With r²SCAN, we obtain for Na2TiTeO6 in R3 a volumetric mass density of 4.26 g/cc, a decomposition energy (negative if stable) of -41 meV per atom and a cohesive energy of 4.74 eV atom⁻¹.

With HSE06, we obtain for Ag2Se in #129 a magnetic moment per atom of 0.00 μB per atom.

Calculations on Zr2Ga in I4/mcm with r²SCAN yield a volume per atom of 20.3 Å^3/atom. When Zr2Ga (I4/mcm) is measured, the volume is 20.39 Å³/atom (diffraction).

With r²SCAN, we obtain for Zr2SiAs3 in P-4m2 an E_f of -0.90 eV atom⁻¹.

With r²SCAN, we obtain for Y3RhCu in R3 a volumetric mass density of 6.09 g/cc, a decomposition energy (negative if stable) of 35 meV per atom, a cohesive energy of 4.80 eV atom⁻¹ and a total DOS at the Fermi energy of 1.03 per eV per atom.

Calculations on BiK in #123 with vdW-DF-cx yield a magnetic moment per atom of 0.00 μB per atom.

With r2SCAN+rVV10, we obtain for VNa3O3Se in #161 a volume per atom of 16.3 Å^3/atom.

With r²SCAN, we obtain for Bi3YO6 in #31 a volumetric mass density of 8.03 g/cc, a decomposition energy (negative if stable) of 78 meV per atom and a cohesive energy of 4.67 eV atom⁻¹.

With r²SCAN, we obtain for ZrCaF6 in #84 (spin-unpolarized) a volume per atom of 12.8 Å^3/atom.

With r2SCAN with spin-orbit coupling, by independent particles and with the shift to HSE06's gap, where absorption reaches 1 per μm, we obtain for Ge2ICl3 in Cm (gap: HSE06, wavelength: 589, thickness: 500) a photon energy at which the absorption coefficient reaches 1 μm⁻¹ with spin-orbit coupling of 1.66 eV.

Calculations on ZrCl3 in P63/mcm with r2SCAN+D4 yield a frequency of the lowest Γ-point optical mode of -99 cm^-1 and a maximum zone-center phonon frequency without the nonanalytic correction of 323 cm^-1.

With r2SCAN+D4, we obtain for RhBi3 in Pnma a resistivity–mean free path product along the least favorable axis of 30.5 10⁻¹⁶ Ω m² and a plasma frequency anisotropy ω_p,max/ω_p,mid of 1.4.

With r²SCAN, we obtain for BiIn3O6 in R3 an electron DOS mass of 0.77 m₀, an electron effective mass in the lightest direction of 0.71 m₀, a heaviest principal electron mass of 0.96 m₀, a splitting between the lowest and next conduction bands at the conduction band minimum of 1.99 eV, a valence-band DOS effective mass of 8.24 m₀ and a m_h* along the lightest direction of 2.16 m₀.

Calculations on PaCsF6 in #148 with r²SCAN yield a volumetric mass density of 5.13 g/cc, a decomposition energy (negative if stable) of -3 meV per atom and a cohesive energy of 5.41 eV atom⁻¹.

Calculations on LiF in #136 with r2SCAN, of the electrons alone, at long wavelengths yield a refractive index n of 1.341 and a refractive index anisotropy (Δn) of 0.002. In the lab, LiF (Fm-3m) shows a refractive index of 1.38 (at 2000 nm, 298 K).

Calculations on cubic perovskite CsYbF3 in Pm-3m with r2SCAN+rVV10 yield a magnetic moment per atom of 0.00 μB per atom.